{"compound": "MgZn3SSe3", "space_group": "Pmm2", "method": "r²SCAN", "cell volume per atom [A^3/atom]": 22.7}
{"compound": "aluminium(II) oxide", "space_group": "Imm2, orthorhombic", "method": "r2SCAN+D3(BJ)-ATM", "cell volume per atom [A^3/atom]": 14.5}
{"compound": "intermetallic La4Sc", "space_group": "R-3m, rhombohedral", "system": "external pressure of 1 GPa", "method": "PBEsol", "DOS within ~0.2 eV of EF [states/eV per atom]": 1.662}
{"compound": "Be2Si2P3As", "space_group": "C2, monoclinic", "method": "LDA", "calculated band-gap energy [eV]": 0.79}
{"compound": "La2Rh4NiPdB2", "space_group": "I4/mmm, tetragonal", "method": "LAK", "DOS within ~0.4 eV of EF [states/eV per atom]": 0.212}
{"compound": "lanthanum iridium phosphide (LaIrP)", "space_group": "P6_3/mmc, hexagonal", "method": "r²SCAN", "ρ_calc [g cm⁻³]": 9.619, "average nearest-neighbor distance ⟨dNN⟩ [angstrom]": 2.642, "cell parameter a [angstrom]": 4.096, "unit-cell parameter c [angstrom]": 8.603, "mean bond length between the Ir site and its 3 nearest neighbours [angstrom]": 2.365}
{"compound": "intermetallic V2Ru", "space_group": "P-3m1, trigonal", "method": "v2-sregTM", "DOS within ~0.2 eV of EF [states/eV per atom]": 0.549}
{"compound": "rocksalt stannous selenide", "method": "PET-OMAD-S (machine-learned potential)", "cell volume per atom [A^3/atom]": 26.3, "expt.": "volume = 27.27 Å³/atom (diffraction)"}
{"compound": "Ba2MnH7", "space_group": "Cm", "method": "HISS+SOC", "remark": "without LO-TO splitting", "highest Γ-point phonon frequency [cm-1]": 1936}
{"compound": "tetragonal ZrOS", "space_group": "P4/nmm", "method": "r²SCAN", "remark": "without LO-TO splitting", "highest Γ-point phonon frequency [cm-1]": 571}
{"compound": "intermetallic Zr6NiGa2", "space_group": "P-62m, hexagonal", "system": "external pressure of 6 GPa", "method": "HSE12s", "remark": "doubtful: the k-mesh, or the interpolation on it, may be too coarse", "DOS within ~0.2 eV of EF [states/eV per atom]": 0.923}
{"compound": "tungsten molybdenum silicide (WMo2Si6)", "space_group": "C222, orthorhombic", "method": "HSE06", "remark": "doubtful: it includes the strain energy of another functional's geometry", "formation energy from the elements [eV atom⁻¹]": -0.45}
{"compound": "intermetallic Ag3In", "space_group": "P6_3/mmc, hexagonal", "method": "PBEsol", "electrical resistivity at 300 K [μΩ cm]": 5.8}
{"compound": "intermetallic MoPt2Al", "space_group": "P4/mmm, tetragonal", "method": "MACE-MPA-0 (machine-learned potential)", "cell volume per atom [A^3/atom]": 14.8}
{"compound": "BiAsTe3", "space_group": "Cm, monoclinic", "method": "r2SCAN+rVV10", "remark": "doubtful: it includes the strain energy of another functional's geometry", "formation energy from the elements [eV atom⁻¹]": -0.10}
{"compound": "Ga2O3", "space_group": "Ia-3", "method": "PBEsol", "lowest optical-branch frequency at the BZ center (negative for an imaginary mode) [cm-1]": 139.3}